Q: What does LDA give for δ-WN (P-6m2)?
A: The ⟨vF⟩ is 7.214 10⁵ m/s.

Q: What does PBEsol give for SrPdO2 (P4/mmm, No. 123) (on the lattice of BaPdO2)?
A: The ⟨vF⟩ is 2.262 10⁵ m/s, the VRH shear modulus G is 38.27 GPa, the Young's modulus (Voigt–Reuss–Hill average) is 97.90 GPa, the C11 is 198.0 GPa, the C12 is 112.8 GPa and the C13 is 11.71 GPa.

Q: What does LDA give for HgSb3 (Pm-3m, No. 221) (on the lattice of HgBi3) (remark: doubtful)?
A: The ⟨vF⟩ is 5.101 10⁵ m/s.

Q: What does optB86b-vdW give for SbNbCSn (P3m1, No. 156) (at 0.5 GPa)?
A: The ⟨vF⟩ is 3.689 10⁵ m/s.

Q: What does LAK give for CoNiCuAl (P4mm, No. 99) (on the lattice of IrNiCuAl) (remark: doubtful)?
A: The ⟨vF⟩ is 3.200 10⁵ m/s.

Q: What does PBE give for Ag (Im-3m)?
A: The ⟨vF⟩ is 13.61 10⁵ m/s, the C11 is 81.37 GPa, the C12 is 88.89 GPa and the C44 is 54.59 GPa.

Task: estimate the revPBE+D3(BJ) result for hcp Cd (remark: doubtful).
Answer: ⟨vF⟩ 13.56 10⁵ m/s

Task: estimate the PBE+D3(BJ) result for AuGaSSe (Cm) (+0.5% biaxial strain in the (001) plane).
Answer: ⟨vF⟩ 2.893 10⁵ m/s, strain energy per atom 0.399 meV atom⁻¹ and ⟨σ∥⟩ (tension positive) 0.649 GPa

Task: estimate the PBE result for IrPtAl2 (P4/mmm, No. 123) (+3% biaxial strain in the (001) plane) (remark: doubtful).
Answer: ⟨vF⟩ 6.992 10⁵ m/s

Task: estimate the PBEsol result for In2NP (P-6m2, No. 187).
Answer: ⟨vF⟩ 2.301 10⁵ m/s

Task: estimate the PBEsol result for Ag2CoAl (P4/mmm, No. 123) (at 2 GPa).
Answer: ⟨vF⟩ 3.131 10⁵ m/s

Task: estimate the PBEsol result for Heusler TiCo2Sn (Fm-3m) (+2% uniaxial strain along [110]).
Answer: ⟨vF⟩ 2.666 10⁵ m/s, maximum atom-resolved spin moment 1.014 μ_B, strain energy per atom 3.663 meV atom⁻¹ and σ (uniaxial, tension positive) 4.469 GPa
In experiments on unstrained TiCo2Sn (Fm-3m), the ordered moment is 1.03 μB (for Co, Moment per Co).